First-principles data

1. AgAuIn4 (P-6m2), 3/3 SL: HSE12s atomic volume 23 Å³ per atom
2. YInN (P3m1), 2/2 SL: PET-OMat-S (machine-learned potential) atomic volume 19 Å³ per atom
3. Co2GaGe (Fm-3m): optPBE-vdW atomic volume 12 Å³ per atom
4. CoNiSi2 (P2_1): DFT (PBEsol) atomic volume 11 Å³ per atom
5. Ta2Ti2WRu3 (P4mm), 2/2 SL: r2SCAN meta-GGA atomic volume 15 Å³ per atom
6. La2TeSO2 (Aem2), 2/2 SL: r2SCAN meta-GGA atomic volume 22 Å³ per atom
7. In2Ga2AsPSb2 (P2), 1/1 SL: r2SCAN meta-GGA atomic volume 28 Å³ per atom
8. BaCaZrPbO6 (Cm), 1/1 SL: r2SCAN meta-GGA atomic volume 14 Å³ per atom
9. Bi2Se2ICl (P3m1), 2 + 2 superlattice: r²SCAN+D3(BJ) atomic volume 32 Å³ per atom
10. BeHgSiGeAs4 (I-4), 1/1 SL: HSE06 hybrid DFT atomic volume 22 Å³ per atom
11. perovskite SrGeO3: rigid-ion Morse (force field) atomic volume 11 Å³ per atom [lab value: SrGeO3 (C2/c): volume 15.91 Å³/atom (293 K, diffraction)]
12. 1T-TaS2 (P-3m1): rVV10 atomic volume 20 Å³ per atom [lab value: TaS2 (Fmm2): volume 35.06 Å³/atom (diffraction)]
13. Ti4SnSb (P-3m1), 2/2 SL: DFT (PBEsol) atomic volume 18 Å³ per atom
14. FePtMn2Ni4 (Amm2): SevenNet-0 (machine-learned potential) atomic volume 12 Å³ per atom
15. MnFeCoGa (Pmm2), 2 + 2 superlattice: DFT (PBEsol) (remark: doubtful) atomic volume 11 Å³ per atom
16. Ni2Pd3Au (Cmmm): EAM (force field) atomic volume 14 Å³ per atom
17. YbPdPtPb (P4/mmm), 3/3 SL: MACE-MPA-0 (machine-learned potential) atomic volume 20 Å³ per atom
18. RbAlAs (C2/m): r2SCAN meta-GGA atomic volume 28 Å³ per atom
19. HfVTe4 (P-3m1), 2/2 SL: rVV10 atomic volume 29 Å³ per atom
20. AlB2-type NbB2 (P6/mmm): HSE06 hybrid DFT atomic volume 9 Å³ per atom
21. Ca2Cu2BiSb (P-4m2), 2 + 2 superlattice: DFT (PBEsol) atomic volume 23 Å³ per atom
22. HfWSi (Pnma): r²SCAN+rVV10 atomic volume 16 Å³ per atom
23. IrIn2Sn2 (Aea2), 1 + 1 superlattice: DFT (PBEsol) atomic volume 23 Å³ per atom
24. Pt2Mg3Ag3 (R-3m), 2/2 SL: EAM (force field) atomic volume 18 Å³ per atom
25. CdAs2 (I4_122): DFT (PBEsol) atomic volume 25 Å³ per atom
26. MgHgCd2Se4 (P222_1), 2/2 SL: r2SCAN meta-GGA atomic volume 28 Å³ per atom
27. HfFeAg4 (F-43m): r2SCAN meta-GGA atomic volume 18 Å³ per atom
28. MoAs2 (P6_3/mmc): MACE-MPA-0 (machine-learned potential) (remark: doubtful: it relaxed to a cell whose proportions differ from the given one's by over 8%) atomic volume 19 Å³ per atom [lab value: MoAs2 (C2): volume 16.77 Å³/atom (diffraction)]
29. Fe3CuBi2Sb2Te4 (P1), 2/2 SL: DFT (PBEsol) (remark: not the ground state) atomic volume 28 Å³ per atom
30. Ta3FeNi (Cmme), 2/2 SL: r2SCAN meta-GGA atomic volume 15 Å³ per atom
31. CoNiInBi (Pmn2_1): PET-OMat-S (machine-learned potential) atomic volume 18 Å³ per atom
32. SnSiO4 (Cmmm): HSE06 hybrid DFT atomic volume 10 Å³ per atom